{"formula": "ZrVSi", "sg": "P4/nmm", "measured": "volume = 16.41 Å³/atom (diffraction)", "xc": "PBEsol", "atomic volume [Å^3/atom]": 15.9}